DFT results

Bi2Pd5Sr (space group Immm) was studied in r2SCAN+SOC (remark: doubtful: it includes the strain energy of another functional's geometry), where its formation energy per atom equals -0.4 eV/atom. A neutral Au vacancy (site 2 of 4) in VAu6Cu (space group Pmmm) (32-atom cell, from the pure elements) was studied in PBEsol, where its defect formation enthalpy ΔHf equals 0.7 eV. A sheet of CuC2NH2Br (space group P-1) (2 layers) was studied in rVV10, where its cleavage energy equals 0.3 J m-2. The (110) surface of Ba2Sr2Zn (space group I4/mmm) (8.7 Å film) was studied in HSE06, where its average DOS within approximately ±0.2 eV of the Fermi level equals 1.056 states/eV per atom. Within r2SCAN, a neutral Ca vacancy in Ca6Ag16N (space group Im-3m) (46-atom cell) is found to have a largest displacement of a host atom of 0.297 Å. BiPd4Pt (space group C2/m) was studied in PBEsol, where its mean atomic volume equals 16 A^3/atom. A neutral O vacancy defect (Vac(O)) in ClHg2O (space group C2/c) (32-atom supercell, elemental reference states) was studied in HSE06, where its defect formation enthalpy ΔHf equals 1.4 eV. Within HSE06, the BiIn3Sn(110) surface (space group C2/m) (8.3 Å thin film) is found to have a WF of 3.9 eV. Within HSE06, the (001) surface of PtGeTe (space group P213) (12.5 Å film) (remark: doubtful: it includes the strain energy of another functional's geometry) is found to have an E_surf of 0.8 J m-2. Within HISS, the barium metaniobate(010) surface (space group C2/m) (7.8 Å thin film) is found to have a computed band-gap energy of 6.0 eV. Experiment gives bulk BaNb2O6 (C2221) a band gap of 3.77 eV (powder, diffuse reflectance). Within PBEsol, Ta4Mo3 (space group C2/m) is found to have an average DOS within approximately ±0.2 eV of the Fermi level of 0.693 states/eV per atom. Within r2SCAN, distrontium silicate (space group I4/mmm) is found to have a mean atomic volume of 12 A^3/atom. Within LDA, the Ba2MnSe6Ti(10-10) surface (space group P-3m1) (18.0 Å thin film) (remark: not the ground state) is found to have an average DOS within approximately ±0.2 eV of the Fermi level of 0.334 states/eV per atom, a spin polarization near the Fermi level of -3.05 % and a largest single-site spin moment (m_max) of 2.716 μB. Within SOGGA, the Au4InMgSc2(11-20) surface (space group R-3m) (9.4 Å thin film) is found to have an average DOS within approximately ±0.2 eV of the Fermi level of 0.634 states/eV per atom. Within MS0, Ga substituting for Sn (site 1 of 2) in MoPd12Sn3 (space group P4/mmm) (1 in 6) (remark: doubtful: it includes the strain energy of another functional's geometry) is found to have a substitutional energy of 0.1 eV. the Pd3Sn(100) surface (space group I4/mmm) (6.1 Å thin film) was studied in SOGGA, where its WF equals 4.6 eV. FeRhCoGa (space group F-43m) was studied in HSE06, where its computed band-gap energy equals 0.0 eV. Within LDA, a sheet of ZrSeTe (space group Cm) (2 layers) is found to have a computed band-gap energy of 0.0 eV. A neutral Ti vacancy (8-fold site) in Ti5Te8 (space group C2/m) (26-atom cell) was studied in HSE06, where its average DOS within approximately ±0.4 eV of the Fermi level equals 0.467 states/eV per atom. Within PBEsol, Ir2MnV (space group P4/mmm) (remark: doubtful) is found to have an average DOS within approximately ±0.4 eV of the Fermi level of 0.838 states/eV per atom, a spin polarization near the Fermi level of -25.37 % and a largest single-site spin moment (m_max) of 2.077 μB. Within HSE06, the S2SeTe2Zn5(100) surface (space group I-4m2) (8.1 Å thin film) is found to have an ionization potential of 5.7 eV. Within r2SCAN, a neutral In vacancy defect (Vac(In)) (14-fold site) in CaIn6Pd6 (space group C2/m) (periodic cell with 26 atoms) is found to have an average DOS within approximately ±0.4 eV of the Fermi level of 0.444 states/eV per atom. A neutral O vacancy (next to 1 Fe) in K2TiFeO6 (space group P4mm) (40-atom cell) was studied in HSE06, where its average DOS within approximately ±0.4 eV of the Fermi level equals 0.126 states/eV per atom, its spin polarization near the Fermi level equals 42.39 %, its net spin magnetization integrated over the cell equals 13.08 μB and its largest single-site spin moment (m_max) equals 3.787 μB. the C3Hf3N2Nb2(110) surface (space group I4/mmm) (9.0 Å thin film) was studied in r2SCAN+SOC, where its WF equals 3.0 eV.